Task: estimate the DFT (r2SCAN) result for NaW2O6F (Imma).
Answer: atomic volume 13.5 Å3/atom

Q: What does DFT (r2SCAN) give for K<sub>2</sub>SnO<sub>2</sub> (potassium tin oxide) (P2<sub>1</sub>2<sub>1</sub>2<sub>1</sub>)?
A: The atomic volume is 21.8 Å3/atom.

Q: What does DFT (r2SCAN) give for intermetallic Ta<sub>3</sub>Al (Pm-3n)?
A: The atomic volume is 17.4 Å3/atom.

Experiment gives SnI4 (Pa-3) a volume of 46.07 Å³/atom (diffraction).
Task: estimate the r2SCAN+rVV10 result for SnI<sub>4</sub> (tin iodide) (P-43m).
Answer: atomic volume 45.0 Å3/atom

Q: What does DFT (PBEsol) give for intermetallic Sc<sub>2</sub>OsAg<sub>2</sub> (I4/mmm)?
A: The atomic volume is 17.2 Å3/atom.

Task: estimate the DFT (r2SCAN) result for Li<sub>6</sub>Tl<sub>2</sub>P (lithium thallium phosphide) (Cmmm).
Answer: atomic volume 18.3 Å3/atom

Q: What does DFT (r2SCAN) give for BaP<sub>4</sub>S (P2<sub>1</sub>/m)?
A: The atomic volume is 24.9 Å3/atom.

Q: What does DFT (r2SCAN) give for Ho1 Pb1 Pd2 (P63/mmc, hexagonal)?
A: The atomic volume is 20.7 Å3/atom.

Task: estimate the DFT (r2SCAN) result for Ba<sub>3</sub>Bi<sub>2</sub>ThO<sub>9</sub> (barium bismuth thorium oxide) (Cc) (spin polarisation off).
Answer: atomic volume 17.2 Å3/atom

Q: What does DFT (r2SCAN) give for intermetallic Nb<sub>2</sub>Sn (Cmcm)?
A: The atomic volume is 19.1 Å3/atom.

Task: estimate the r2SCAN+rVV10 result for Nb<sub>2</sub>CN (P-6m2).
Answer: atomic volume 11.1 Å3/atom

Q: What does DFT (r2SCAN) give for intermetallic Au<sub>4</sub>Zn<sub>3</sub>Al<sub>5</sub> (P-43m)?
A: The atomic volume is 18.1 Å3/atom.

Q: What does r2SCAN+rVV10 give for CaHfBr<sub>6</sub> (calcium hafnium bromide) (R-3)?
A: The atomic volume is 30.7 Å3/atom.

In the lab, TiO(SO4) (Pnma) shows a volume of 12.95 Å³/atom (298 K, diffraction).
Q: What does r2SCAN+rVV10 give for TiO(SO<sub>4</sub>) (P4/n)?
A: The atomic volume is 11.0 Å3/atom.

Task: estimate the DFT (r2SCAN) result for Bi<sub>2</sub>WSiO<sub>8</sub> (I-4).
Answer: atomic volume 12.6 Å3/atom

Experimentally, CoO2H (P63/mmc) has a volume of 7.77 Å³/atom (diffraction).
Q: What does r2SCAN+U give for CoO<sub>2</sub>H (Pnnm) (spin polarisation off)?
A: The atomic volume is 6.8 Å3/atom.

Q: What does DFT (PBEsol) give for intermetallic Mg<sub>2</sub>In (I4/mmm)?
A: The atomic volume is 22.6 Å3/atom.

Task: estimate the DFT (r2SCAN) result for Al4CrO5(OH)5 (Cm).
Answer: atomic volume 8.0 Å3/atom

Q: What does DFT (PBE) give for ScTcB<sub>2</sub> (scandium technetium boride) (Amm2)?
A: The atomic volume is 11.0 Å3/atom.

Q: What does r2SCAN+D4 give for HgScSI (Pmmn)?
A: The atomic volume is 30.9 Å3/atom.

Task: estimate the DFT (r2SCAN) result for intermetallic SrPdZn<sub>2</sub> (Cmcm).
Answer: atomic volume 21.6 Å3/atom

Task: estimate the DFT (r2SCAN) result for GeSi<sub>2</sub>O<sub>6</sub> (P3<sub>1</sub>).
Answer: atomic volume 12.9 Å3/atom

Task: estimate the DFT (PBEsol) result for intermetallic YRuSn<sub>2</sub> (Cmcm).
Answer: atomic volume 21.1 Å3/atom

Experimentally, MoO3 (Pnma) has a volume of 12.69 Å³/atom (diffraction).
Task: estimate the r2SCAN+rVV10 result for MoO<sub>3</sub> (molybdenum oxide) (I23).
Answer: atomic volume 12.9 Å3/atom